At the WC level, the (001) surface of VNbO4 in I41/a (5.1 Å film) (remark: doubtful: it includes the strain energy of another functional's geometry) shows a specific surface energy of 0.71 J m-2.

According to HSE, Y3CoAl3Sn2 in P-62m has a calculated electronic band gap of 0.00 eV.

According to HSE, the Ca2Pd6Sb3 (10-10) surface in P-62m (13.2 Å film) has a work function of 4.03 eV.

At the HSE level, a neutral bismuth vacancy (VBi) in NaMnBi in P4/nmm (24-atom cell, from the pure elements) (remark: doubtful: it includes the strain energy of another functional's geometry) shows an E_form of 2.75 eV.

At the LDA level, Sr2Zn3SnGe4 in P-4m2 shows a density of states N(E) averaged over approximately E_F ± 0.4 eV of 0.249 states/eV per atom.

At the GGA-PBEsol level, MnAuCuAl in F-43m shows an a of 6.092 Å, a ρ of 10.06 g/cc, a nearest-neighbor distance averaged over all atoms of 2.638 Å and a shortest nearest-neighbor distance of 2.638 Å.

According to GGA-PBEsol, Hf3Ru2Pd in P4/mmm (remark: without LO-TO splitting) has a highest optical phonon frequency at Γ of 192 cm⁻¹.

According to MACE-MPA-0 (machine-learned potential), NbRh in P21/m has an average volume per atom of 16.1 A^3/atom. Experiment gives NbRh (P4/mmm) a volume of 15.38 Å³/atom (diffraction).

At the r²SCAN level, a neutral Zn vacancy (site 2 of 2) in CdZnSe2 in R3m (32-atom cell) shows an average displacement of first-nearest-neighbor atoms away from the defect site of -0.057 Å and a maximum atomic displacement in the host lattice of 0.344 Å.

According to optB88-vdW, A15 Cr3Ge has a density of states N(E) averaged over approximately E_F ± 0.4 eV of 0.757 states/eV per atom.

At the r2SCANh level, a neutral Ag vacancy in Rb5AgSb2 in R-3m (32-atom cell) shows a total spin magnetic moment of the cell of 1 Bohr magnetons and a largest on-site spin moment of 0.267 Bohr magnetons.

According to r2SCAN+D3(BJ), ordered Ta3Te0.5S1.5 in Amm2 has a ρ of 11.54 g/cc, a nearest-neighbor distance averaged over all atoms of 2.597 Å, an a of 4.700 Å, a lattice constant b of 4.698 Å, a c of 17.07 Å and an average distance from Te to its 5 nearest neighbors of 2.980 Å.

At the WC level, Cu2HgSiS3Se in Cm (remark: doubtful: it includes the strain energy of another functional's geometry) shows a heat of formation of -0.39 eV atom⁻¹.

At the HSE level, a neutral niobium antisite on the antimony site (NbSb) in Nb5GaSb2 in C2/c (32-atom cell) shows a density of states N(E) averaged over approximately E_F ± 0.4 eV of 0.469 states/eV per atom.

At the GGA-PBEsol level, a neutral aluminum vacancy (VAl) (site 1 of 4) in In2Al4N3P3 in P1 (24-atom cell) shows a density of states N(E) averaged over approximately E_F ± 0.4 eV of 0.134 states/eV per atom.

According to PET-MAD-S 1.6 (machine-learned potential), ordered Hf0.5Zr0.25Ti0.25N in R-3m has a min. optical phonon freq. at Γ (imag. as negative) of 88.37 cm⁻¹.

At the r2SCAN+D3(BJ) level, an antimony-on-tellurium substitution (SbTe) in ordered W0.5Mo0.5S1.5Te0.5 in R3m (1 in 4) shows an a of 3.247 Å, a c of 38.22 Å, an average bond length at the dopant site (3 nearest neighbors) of 2.775 Å and a relative change in volume per atom of -0.744 %.

According to SCAN, Ga6AlN7 in R3m (remark: doubtful: it includes the strain energy of another functional's geometry) has a heat of formation of -0.77 eV atom⁻¹.

According to HSE12, Pb2TiRuO6 in Pm (remark: doubtful: the k-mesh, or the interpolation on it, may be too coarse) has a hole eff. mass (directional harmonic avg.) of 0.711 mₑ.

According to r²SCAN, a sulfur-on-tellurium substitution (STe) in Sc6CrTe2 in P-62m (1 in 6) has a substitutional energy of -0.49 eV.

According to r²SCAN, Y2Pd2Cu3 in C2/m has a density of states N(E) averaged over approximately E_F ± 0.2 eV of 0.467 states/eV per atom.

At the v2-sregTM level, Hf substituting for Al in ScAlO3 perovskite in Pnma (1 in 8) shows a total spin magnetic moment of the cell of 1.002 Bohr magnetons.

According to rVV10, a beryllium-on-selenium substitution (BeSe) in β-InSe (1 in 16) (remark: doubtful) has a total spin magnetic moment of the cell of 0.218 Bohr magnetons and a largest on-site spin moment of 0.052 Bohr magnetons.

At the HSE level, the Ti5Ru (10-10) surface in P63/mmc (14.1 Å film) (remark: doubtful: it includes the strain energy of another functional's geometry) shows a specific surface energy of 1.73 J m-2.